DFT results

Q: What does HSE06 hybrid DFT give for orthorhombic SiO2 (silicon(IV) oxide) (#72)?
A: The calculated minimum vertical gap between the valence and conduction bands is 7.82 eV.
Experiment gives SiO2 (P42/mnm) an optical gap of 8.75 eV (single crystal, 290 K, optical absorption threshold).